First-principles data

DFT (LDA) run on MgZn₂Te₃ (magnesium zinc telluride), (100)-cut slab, about 11 Å thick ({110} on the underlying cubic axes) finished: theoretical smallest direct gap = 2.078 eV
PBE+D3 run on trigonal GaAlTe₂ (gallium aluminum telluride) (P3m1), freestanding sheet, 2 layers finished: theoretical smallest direct gap = 1.663 eV
HSE06@PBE run on BaCdSbF (P4/nmm), (100) surface, 7.0 Å film finished: theoretical smallest direct gap = 0.947 eV
DFT (LDA) run on chalcopyrite CuBS₂ finished: theoretical smallest direct gap = 1.753 eV [experimental value: band gap = 3.61 eV (powder, UV-Vis diffuse reflectance)]
DFT-PBE run on tetragonal LiBeAs (lithium beryllium arsenide) (P4/nmm), (100) surface plane, 9.4 Å film finished: theoretical smallest direct gap = 1.398 eV
PBE0@PBE run on tetragonal KLiZnS₂ (potassium lithium zinc sulfide) (I4̄m2) finished: theoretical smallest direct gap = 4.466 eV
PBE0@PBE run on zinc-blende BAs, (110) surface plane, 6.8 Å film finished: theoretical smallest direct gap = 3.099 eV [experimental value: bulk BAs (F-43m): smallest direct gap = 4.12 eV (298 K, ellipsometry)]
DFT-PBE run on monoclinic Ga₂O₃, (110) surface plane, 12.0 Å film finished: theoretical smallest direct gap = 1.852 eV [experimental value: bulk Ga2O3 (β, C2/m): smallest direct gap = 4.9 eV (ARPES)]
r2SCAN+D3(BJ) run on monoclinic Mg₂ZnCl₆ (magnesium zinc chloride) (C2/m), freestanding sheet, 1 layer finished: theoretical smallest direct gap = 5.867 eV
GLLB-SC run on monoclinic Mo₂SSe₃ (P2₁/m), freestanding sheet, 1 layer finished: theoretical smallest direct gap = 2.195 eV
DFT-HSE06 run on NbVO5 (Cm) finished: theoretical smallest direct gap = 3.554 eV
PBE0@PBE run on chalcopyrite AgGaS2 (I-42d), (110) surface, 14.0 Å film finished: theoretical smallest direct gap = 3.425 eV [experimental value: bulk AgGaS2 (I-42d): band gap = 2.75 eV (298 K)]
HSE06@PBE run on rhombohedral CdCl₂ (cadmium chloride) (R3̄m), freestanding sheet, 3 layers finished: theoretical smallest direct gap = 4.943 eV [experimental value: bulk CdCl2 (R-3m): band gap = 6.4 eV (single crystal, near-normal-incidence reflectance)]
HSE06@PBE run on monoclinic GeSiO₄ (Pc), (010) surface plane, 7.1 Å film finished: theoretical smallest direct gap = 4.958 eV
HSEsol run on GeSi5 (Imm2) finished: theoretical smallest direct gap = 1.598 eV
HSE06@PBE run on SnSi3 (Pmn21), (100) surface, 4.0 Å film, hydrogen-capped finished: theoretical smallest direct gap = 2.666 eV